First-principles data

* BiSbAs2 [#160]: HSE06+D3(BJ) calculated energy gap 0.00 eV
* Li3AgCl4 [#160], -1% biaxial strain in the (0001) plane: DD-PBE0 calculated energy gap 6.02 eV
* LiThNSe [#166], +6.75% shear strain between [11-20] and [1-100]: HSE06 calculated energy gap 2.73 eV
* HfSn3Zr4P2 [Fmmm]: r2SCAN calculated energy gap 0.00 eV
* Mg2ScWS6 [R3]: HISS (remark: doubtful: the run may have ended in a false, metastable or unconverged electronic or spin state) calculated energy gap 0.00 eV
* HfS2 [#227]: HSE06+D3(BJ) calculated energy gap 1.34 eV [experiment: HfS2 (C6): band gap = 1.96 eV (indirect)]
* NiSi2P3 [#44]: optPBE-vdW calculated energy gap 0.00 eV
* Pb2CdSeS2 [C2/c]: mBJ calculated energy gap 1.33 eV
* ilmenite CdSnO3, -0.75% uniaxial strain along [11-20]: GW (G0W0 from PBE) calculated energy gap 2.32 eV [experiment: unstrained CdSnO3 (ilmenite, R-3): band gap = 3.07 eV]
* BaRh2Sb2 [#139]: HISS calculated energy gap 0.00 eV
* cubic AlSb, +0.75% shear strain between [110] and [001]: DSH calculated energy gap 1.83 eV [experiment: unstrained AlSb (zincblende, F-43m): band gap = 1.6 eV (0 K)]
* AgCuSn2 [P4/mmm]: r2SCAN calculated energy gap 0.00 eV
* MnS2 [#166], +2.4% biaxial strain in the (0001) plane: optB88-vdW (remark: doubtful: the gap is so narrow that the bands may be crossed or inverted) calculated energy gap 0.03 eV [experiment: unstrained MnS2 (Pa-3): band gap = 2.0 eV (approximate value quoted from Zhou et al.)]
* WReTeSe3 [#31]: SCAN calculated energy gap 0.00 eV
* D03-ordered Fe3Al: LAK calculated energy gap 0.00 eV [experiment: band gap = 0 eV (metallic, no gap)]
* Sc2TeSe [#187], +4.5% uniaxial strain along [0001]: WC calculated energy gap 0.00 eV
* KSrP [#166]: GW (G0W0 from r2SCAN) calculated energy gap 1.46 eV
* ScAgSeTe [#166], at 1.5 GPa: HSE06 calculated energy gap 1.75 eV
* ZnSiO3 [#161]: HSE06 calculated energy gap 5.82 eV
* PbMoF6 [#148]: HSE06 (remark: doubtful) calculated energy gap 2.21 eV
* CsK2LaI6 [#146]: HSE06 calculated energy gap 4.75 eV
* La4Y4Bi3Sb [#107]: PBEsol calculated energy gap 0.00 eV
* La2SeO5 [#39]: HISS+SOC calculated energy gap 5.37 eV
* Ba2AgSb [#225]: r2SCAN calculated energy gap 0.46 eV